Calculated properties

Formula & Space group & Method & Calculated band gap [eV] & observed \\
\hline
Ta (tantalum) & P6/mmm & r²SCAN & 0.00 & Ta (Im-3m): band gap 0 eV (a metal, no gap) \\